Simulation summary

We ran PBE on cubic K2Pb2O3 (No. 199) (non-spin-polarized) and found that its calculated density is 5.59 g/cc and its cohesive energy of the solid is 3.68 eV atom⁻¹. Experimentally, K2Pb2O3 (cubic, I213) has a density of 5.98 g/cm³.

When orthorhombic lanthanum dioxymonocyanamide (La2O2(CN2)) (No. 69) is calculated with r²SCAN, the calculated bandgap is 2.64 eV.

We ran HSE06 on rhombohedral CdPtF6 (No. 148) and found that its calculated E_g^dir is 4.53 eV.

We ran r²SCAN on tetragonal Li2ReP (No. 129) and found that its formation energy is -0.28 eV atom⁻¹.

We ran r²SCAN on hexagonal EuGa2 (No. 191) and found that its atomic volume is 23.8 Å^3/atom. In the lab, EuGa2 (P6/mmm) shows a volume of 24.63 Å³/atom (diffraction).

We ran r²SCAN on Cs2SiP2 (Ibam) and found that its atomic volume is 33.5 Å^3/atom. Experimentally, it has a volume of 32.66 Å³/atom (diffraction).

When tetragonal Ta5Ga3 (No. 140) is calculated with PBE, the calculated density is 13.65 g/cc, the signed distance to the hull of all other phases (positive above) is 13 meV atom⁻¹, the cohesive energy of the solid is 6.32 eV atom⁻¹ and the N(E_F) is 0.58 per eV per atom.

We ran r2SCAN+U on monoclinic iron(II) perrhenate (FeRe2O8) (No. 4) and found that its calculated density is 4.91 g/cc and its signed distance to the hull of all other phases (positive above) is 11 meV atom⁻¹.

We ran r2SCAN+rVV10 on monoclinic CuNi4O5 (No. 12) and found that its magnetic moment per atom is 0.00 μB/atom.

When orthorhombic Eu3HF5 (No. 38) is calculated with r2SCAN+U, with Eu²⁺ and U = 5 eV, the lowest empty 4f level in r2SCAN+U is 12.7 eV and the r2SCAN+U energy of the highest occupied 4f state is 2.3 eV.

We ran r²SCAN on cubic perovskite CsCaBr3 (Pm-3m) and found that its magnetic moment per atom is 0.00 μB/atom.

We ran r2SCAN+rVV10 on tetragonal BaTa2O5F2 (No. 139) and found that its magnetic moment per atom is 0.00 μB/atom.